Q: What does r²SCAN+rVV10 give for Cs2AgPS4 (Fddd)?
A: The net magnetization is 0.00 μB per atom.

Task: estimate the r2SCAN meta-GGA result for Ta2FePtSn2 (P-4m2).
Answer: V/N 18.8 A^3/atom

Q: What does r²SCAN+rVV10 give for ordered CrI₁.₅Cl₁.₅ (P1)?
A: The ρ_calc is 4.24 g/cm^3, the E_hull (compound itself excluded from the hull) is 34 meV per atom and the energy of cohesion is 3.06 eV per atom.

Q: What does r2SCAN meta-GGA give for caesium hexafluorohafnate (P3̄m1)?
A: The net magnetization is 0.00 μB per atom.

Q: What does r²SCAN+rVV10 give for vanadous chloride (Pmmn)?
A: The V/N is 21.0 A^3/atom.

Q: What does r2SCAN meta-GGA give for Ca4In2Te5 (P-3m1)?
A: The net magnetization is 0.00 μB per atom.

Q: What does r2SCAN meta-GGA give for plumbous chloride (Fm3̄m)?
A: The net magnetization is 0.00 μB per atom.

When IO2 (P21/c) is measured, the volume is 16.22 Å³/atom (298 K, diffraction).
Q: What does r²SCAN+rVV10 give for diiodine tetroxide (P2₁/c)?
A: The V/N is 15.8 A^3/atom.

Task: estimate the r2SCAN meta-GGA result for SrTiN₂ (P4/nmm).
Answer: V/N 14.5 A^3/atom

Task: estimate the r2SCAN meta-GGA result for V6OsSi (Pm-3).
Answer: net magnetization 0.00 μB per atom

Q: What does r2SCAN meta-GGA give for Heusler Ru₂CrGe (non-spin-polarized)?
A: The ρ_calc is 10.42 g/cm^3, the energy of cohesion is 4.95 eV per atom and the N(EF) is 1.441 per eV per atom.

Q: What does r2SCAN meta-GGA give for ordered HfSb₀.₅As₀.₅ (P4̄m2)?
A: The E_form is -0.18 eV per atom.

Q: What does r²SCAN+U give for vanadium tribromide (P1̄) (remark: the magnetic order is undecided)?
A: The max. atomic moment is 1.87 μB, the Js is 0.20 T and the magnetic energy difference ΔE = E_other − EFM (lowest-energy other order) is 0.0 meV per magnetic atom.

Q: What does r2SCAN meta-GGA give for GdMg₂Rh₅B₂ (Cmmm)?
A: The E_form is -0.68 eV per atom.

Task: estimate the r2SCAN meta-GGA result for CsFeNbSe4 (I-4).
Answer: ρ_calc 4.38 g/cm^3 and energy of cohesion 4.08 eV per atom

Task: estimate the r2SCAN meta-GGA result for Be₂Ga₂Te₅ (C2).
Answer: V/N 27.7 A^3/atom

Task: estimate the r²SCAN0 result for Ba₃Sc₂O₅Cl₂ (I4/mmm).
Answer: net magnetization 0.00 μB per atom

Task: estimate the r2SCAN meta-GGA result for ThMn₂GaGe (P4/nmm).
Answer: ρ_calc 8.44 g/cm^3, E_hull (compound itself excluded from the hull) 15 meV per atom, energy of cohesion 4.35 eV per atom and N(EF) 0.49 per eV per atom

Task: estimate the DD-r²SCANH with spin-orbit coupling result for CdB2O4 (P21/c).
Answer: difference between the lowest direct and fundamental band gaps (E_dir − Eg) in DD-r2SCANH 0.01 eV

Task: estimate the DFT-LDA result for Hf3Fe4Ge4 (Immm) (remark: the magnetic order is undecided).
Answer: net magnetization 0.00 μB per atom

Task: estimate the r2SCAN meta-GGA result for RbTlF₂ (R3̄m).
Answer: E_form -2.36 eV per atom

Task: estimate the r2SCAN meta-GGA result for Ca₂MgMn₂As₂O₂ (I4/mmm).
Answer: ρ_calc 4.49 g/cm^3, E_hull (compound itself excluded from the hull) 46 meV per atom and energy of cohesion 4.48 eV per atom

Task: estimate the r²SCAN+rVV10 result for Ag₆Ge (P6₃/m).
Answer: V/N 17.0 A^3/atom

Task: estimate the GGA-PBE result for C15 HfCo2 (Fd-3m).
Answer: net magnetization 0.41 μB per atom

Q: What does r2SCAN meta-GGA give for KIn₄S₅ (C2/m)?
A: The V/N is 25.6 A^3/atom.

Q: What does r2SCAN meta-GGA give for MgTiV₂N₄ (Pnnm)?
A: The net magnetization is 0.00 μB per atom.

Q: What does r²SCAN+D4 give for Si₂H₅Cl₃ (P1̄)?
A: The ρ_calc is 1.52 g/cm^3 and the E_hull (compound itself excluded from the hull) is -2 meV per atom.

Task: estimate the r2SCAN meta-GGA result for Na₁₁Mn₈(PO₄)P₈ (C2).
Answer: calculated smallest direct gap 0.63 eV

Task: estimate the r2SCAN meta-GGA result for K₄AuTlSn₃ (P1).
Answer: V/N 43.8 A^3/atom

Task: estimate the r²SCAN+rVV10 result for KIn₃S₄ (R3̄m).
Answer: E_form -0.88 eV per atom

In experiments on La4O4Se3 (Amm2), the density is 6.1 g/cm³ (single crystal, X-ray diffraction).
Task: estimate the GGA-PBE result for La₄O₄Se₃ (Amm2).
Answer: ρ_calc 6.06 g/cm^3, E_hull (compound itself excluded from the hull) -37 meV per atom and energy of cohesion 6.24 eV per atom

Experimentally, NaSH (R-3m) has a density of 1.79 g/cm³ (298 K).
Q: What does r2SCAN meta-GGA give for sodium sulfhydrate (R3m)?
A: The ρ_calc is 1.83 g/cm^3, the E_hull (compound itself excluded from the hull) is -88 meV per atom and the energy of cohesion is 2.93 eV per atom.